Compound  Space group  Theory  Result  expt.
Cd₄Se₃S  I-42m  Boltzmann equation in r2SCAN  share of the lattice thermal conductivity that is tunnelling between modes at 300 K by the Boltzmann equation in r2SCAN 1.65 %; ratio of the best direction's lattice thermal conductivity to the worst's at 300 K by the Boltzmann equation in r2SCAN 1.02; lattice thermal conductivity in its worst direction at 300 K by the Boltzmann equation in r2SCAN 7.43 W/(m K); mean width of the phonons, as a share of their frequency, in r2SCAN at 300 K 2.6 %; mean lattice thermal conductivity at 300 K by the Boltzmann equation in r2SCAN 7.51 W/(m K)  -
Y4Mg3In14Sn3N24  Cm  Boltzmann equation in r2SCAN  share of the lattice thermal conductivity that is tunnelling between modes at 300 K by the Boltzmann equation in r2SCAN 2.00 %; mean width of the phonons, as a share of their frequency, at 300 K by the Boltzmann equation in r2SCAN 0.50 %; mean lattice thermal conductivity in r2SCAN at 300 K in grains of 50 nm 5.5 W/(m K)  -
Ra₃GaN₃  P2₁/c  Boltzmann equation in r2SCAN  share of the lattice thermal conductivity that is tunnelling between modes at 300 K by the Boltzmann equation in r2SCAN 24.79 %; ratio of the best direction's lattice thermal conductivity to the worst's at 300 K by the Boltzmann equation in r2SCAN 1.59; lattice thermal conductivity in its worst direction at 300 K by the Boltzmann equation in r2SCAN 0.82 W/(m K); mean width of the phonons, as a share of their frequency, at 300 K by the Boltzmann equation in r2SCAN 3.87 %; mean lattice thermal conductivity in r2SCAN at 300 K 1.13 W/(m K)  -
TmHO  R-3m  Boltzmann equation in r2SCAN  share of the lattice thermal conductivity that is tunnelling between modes at 300 K by the Boltzmann equation in r2SCAN 1.02 %; ratio of the best direction's lattice thermal conductivity to the worst's at 300 K by the Boltzmann equation in r2SCAN 1.54; lattice thermal conductivity in r2SCAN at 300 K in the worst direction 13.6 W/(m K); mean width of the phonons, as a share of their frequency, at 300 K by the Boltzmann equation in r2SCAN 1.69 %; mean lattice thermal conductivity at 300 K by the Boltzmann equation in r2SCAN 18.45 W/(m K)  -
YAgO₂  P2₁/c  Boltzmann equation in r2SCAN  share of the lattice thermal conductivity that is tunnelling between modes at 300 K by the Boltzmann equation in r2SCAN 11.41 %; ratio of the best direction's lattice thermal conductivity to the worst's at 300 K by the Boltzmann equation in r2SCAN 1.68; lattice thermal conductivity in its worst direction at 300 K by the Boltzmann equation in r2SCAN 2.59 W/(m K); mean width of the phonons, as a share of their frequency, at 300 K by the Boltzmann equation in r2SCAN 2.97 %; mean lattice thermal conductivity at 300 K by the Boltzmann equation in r2SCAN 3.74 W/(m K)  -
Be₉Sb₂SiTe₈  Pmm2  Boltzmann equation in r2SCAN+rVV10  share of the lattice thermal conductivity that is tunnelling between modes at 300 K by the Boltzmann equation in r2SCAN 0.38 %; ratio of the best direction's lattice thermal conductivity to the worst's at 300 K by the Boltzmann equation in r2SCAN 2.65; lattice thermal conductivity in its worst direction at 300 K by the Boltzmann equation in r2SCAN 16.52 W/(m K); mean width of the phonons, as a share of their frequency, at 300 K by the Boltzmann equation in r2SCAN 0.30 %; mean lattice thermal conductivity in r2SCAN with dispersion forces at 300 K 34.3 W/(m K)  -
tetradymite-type Sb₂Te₂Se  R-3m  Boltzmann equation in r2SCAN+rVV10  share of the lattice thermal conductivity that is tunnelling between modes at 300 K by the Boltzmann equation in r2SCAN 8.47 %; ratio of the lattice thermal conductivity in r2SCAN with dispersion forces at 300 K in the best direction to that in the worst 3.7; lattice thermal conductivity in its worst direction at 300 K by the Boltzmann equation in r2SCAN 0.68 W/(m K); mean width of the phonons, as a share of their frequency, in r2SCAN with dispersion forces at 300 K 3.4 %; mean lattice thermal conductivity at 300 K by the Boltzmann equation in r2SCAN 1.92 W/(m K)  -
Na₃YSi₆O₁₅  C2/m  Boltzmann equation in r2SCAN  share of the lattice thermal conductivity that is tunnelling between modes at 300 K by the Boltzmann equation in r2SCAN 23.00 %; mean width of the phonons, as a share of their frequency, at 300 K by the Boltzmann equation in r2SCAN 2.70 %  -
CsKIn₂Sb₈  Pmn2₁  Boltzmann equation in r2SCAN+rVV10  share of the lattice thermal conductivity that is tunnelling between modes at 300 K by the Boltzmann equation in r2SCAN 7.00 %; ratio of the best direction's lattice thermal conductivity to the worst's at 300 K by the Boltzmann equation in r2SCAN 4.52; lattice thermal conductivity in its worst direction at 300 K by the Boltzmann equation in r2SCAN 0.52 W/(m K); mean width of the phonons, as a share of their frequency, at 300 K by the Boltzmann equation in r2SCAN 1.60 %; mean lattice thermal conductivity at 300 K by the Boltzmann equation in r2SCAN 1.15 W/(m K)  -
NaRhGeO4  P4122  Boltzmann equation in r2SCAN  share of the lattice thermal conductivity that is tunnelling between modes at 300 K by the Boltzmann equation in r2SCAN 2.98 %; ratio of the lattice thermal conductivity in r2SCAN at 300 K in the best direction to that in the worst 1.1; lattice thermal conductivity in r2SCAN at 300 K in the worst direction 17.24 W/(m K); mean width of the phonons, as a share of their frequency, in r2SCAN at 300 K 1.0 %; mean lattice thermal conductivity at 300 K by the Boltzmann equation in r2SCAN 17.62 W/(m K)  -
NiInCr₄S₈  F-43m  Boltzmann equation in r2SCAN  share of the lattice thermal conductivity that is tunnelling between modes at 300 K by the Boltzmann equation in r2SCAN 1.86 %; mean width of the phonons, as a share of their frequency, at 300 K by the Boltzmann equation in r2SCAN 0.72 %  -
HgZn₂Sb₃  Pbca  Boltzmann equation in r2SCAN  share of the lattice thermal conductivity that is tunnelling between modes at 300 K by the Boltzmann equation in r2SCAN 24.19 %; mean width of the phonons, as a share of their frequency, at 300 K by the Boltzmann equation in r2SCAN 5.47 %; mean lattice thermal conductivity at 300 K by the Boltzmann equation in r2SCAN 0.63 W/(m K)  -
CsNaSn2Sb2  R-3m  Boltzmann equation in r2SCAN+rVV10  share of the lattice thermal conductivity that is tunnelling between modes at 300 K by the Boltzmann equation in r2SCAN 7.52 %; ratio of the best direction's lattice thermal conductivity to the worst's at 300 K by the Boltzmann equation in r2SCAN 1.53; lattice thermal conductivity in its worst direction at 300 K by the Boltzmann equation in r2SCAN 0.77 W/(m K); mean width of the phonons, as a share of their frequency, at 300 K by the Boltzmann equation in r2SCAN 4.42 %; mean lattice thermal conductivity at 300 K by the Boltzmann equation in r2SCAN 1.04 W/(m K)  -
GdNbO₄  C2/c  Boltzmann equation in r2SCAN  share of the lattice thermal conductivity that is tunnelling between modes at 300 K by the Boltzmann equation in r2SCAN 8.27 %; mean width of the phonons, as a share of their frequency, at 300 K by the Boltzmann equation in r2SCAN 2.42 %  -
2H-WSe₂  P6₃/mmc  Boltzmann equation in r2SCAN+D4  share of the lattice thermal conductivity that is tunnelling between modes at 300 K by the Boltzmann equation in r2SCAN 0.09 %; mean lattice thermal conductivity in r2SCAN with dispersion forces at 300 K 38.8 W/(m K); mean width of the phonons, as a share of their frequency, at 300 K by the Boltzmann equation in r2SCAN 0.22 %; lattice thermal conductivity in its worst direction at 300 K by the Boltzmann equation in r2SCAN 2.24 W/(m K); ratio of the best direction's lattice thermal conductivity to the worst's at 300 K by the Boltzmann equation in r2SCAN 25.54  thermal conductivity 2.45 W/(m K) (along c, 295 K, time-domain thermoreflectance)
CaSiO₃-walstromite  -  Boltzmann equation in r2SCAN  share of the lattice thermal conductivity that is tunnelling between modes at 300 K by the Boltzmann equation in r2SCAN 16.52 %; ratio of the best direction's lattice thermal conductivity to the worst's at 300 K by the Boltzmann equation in r2SCAN 1.58; lattice thermal conductivity in r2SCAN at 300 K in the worst direction 2.30 W/(m K); mean width of the phonons, as a share of their frequency, at 300 K by the Boltzmann equation in r2SCAN 2.03 %; mean lattice thermal conductivity at 300 K by the Boltzmann equation in r2SCAN 2.97 W/(m K)  thermal conductivity 4.03 W/(m K) (wollastonite, polycrystal, 298 K, average over crystal orientations)